At the EAM (force field) level, Pt₄NiCu₃ (P4/mmm) shows a shear modulus (Hill average) of 53.48 GPa, a Young's modulus (Hill average) of 147.3 GPa, an elastic constant C11 of 250.7 GPa, an elastic constant C12 of 176.7 GPa, an elastic constant C13 of 181.1 GPa and an elastic constant C33 of 220.3 GPa.
According to WC, Cr₂Mn₃In (P4/mmm) has a density of states within about 0.4 eV of the Fermi level of 1.038 states/eV per atom.
At the MACE-MPA-0 (machine-learned potential) level, Ti₂CoAl₂ (I4mm) shows an elastic constant C44 of 92.05 GPa, a Poisson's ratio (Hill average) of 0.284, a longitudinal speed of sound in a polycrystal of 7.011 km/s, a transverse speed of sound in a polycrystal of 3.849 km/s and an elastic Debye temperature of 520.9 K.
According to BLYP, HfFeIr₂Co₂AlGa (P-4m2) (1 + 1 superlattice) has a density of states within about 0.4 eV of the Fermi level of 0.685 states/eV per atom, a spin polarisation near the Fermi level of -38.19 % and a largest spin moment on one atom of 2.877 μB.
At the r²SCAN level, NiAs-type titanium monoselenide shows a volume of 17.2 Å³/atom. Measurements on TiSe (P63/mmc) find a volume of 17.06 Å³/atom (diffraction).
According to LDA, BaCaPt4Bi2Sb2 (Pm) (1 + 1 superlattice) has a computed band gap of 0.00 eV.
According to PBEsol+SOC, MnPtNi₆ (P4/mmm) (1 + 1 superlattice) has a net magnetic moment of 0.80 μB/atom.
At the MS-B86bl level, VAgAu (Cm) (1 + 1 superlattice) (remark: doubtful: it includes the strain energy of another functional's geometry) shows a formation energy of 0.13 eV/atom.
According to GGA-PBEsol, TiMgGa (P6₃/mmc) has a density of states within about 0.4 eV of the Fermi level of 0.676 states/eV per atom, a shear modulus (Hill average) of 61.27 GPa, a Young's modulus (Hill average) of 150.1 GPa, an elastic constant C11 of 162.5 GPa, an elastic constant C12 of 75.23 GPa and an elastic constant C13 of 37.50 GPa.
According to MS-PBEl, TiNbIr2SiGe (P3m1) (1 + 1 superlattice) (remark: doubtful: the cells may differ in a second way, such as a distortion that only some of them made, so their differences needn't come from the stated change) has a formation energy of -0.75 eV/atom.
At the r²SCAN level, O1-nickel dioxide (P-3m1) shows a mean electron effective mass of 0.82 m_e.
At the r²SCAN level, CdZn₂Bi₂ (P-3m1) shows a lattice constant a of 4.406 Å, a lattice constant c of 7.743 Å, a density of 8.435 g/cm³, a mean distance to the nearest neighbour of 2.866 Å and a mean distance from Bi to its 7 nearest neighbours of 2.963 Å.
At the HSE06+D3(BJ) level, a sheet of SnHgSe₂ (two layers, parallel, Se over a hollow) shows a computed smallest direct gap of 0.318 eV.
At the PBEsol+DMFT level, Co₄Pd (Immm) shows a largest lasting moment of a d shell in the paramagnet of 1.096 μB, a largest instantaneous moment of a d shell of 1.714 μB and a mass enhancement of the quasiparticles of 2.671.
According to r²SCAN, TiNiPt₂AlGa (Pmm2) (2 + 2 superlattice) has a density of states within about 0.4 eV of the Fermi level of 0.636 states/eV per atom.
At the PBEsol0 level, Sn2Ge2SeSTe2 (Pm) (1 + 1 superlattice) (remark: doubtful: differences from other cells or methods may come from unequal k-meshes, smearings or other settings) shows a computed band gap of 1.21 eV.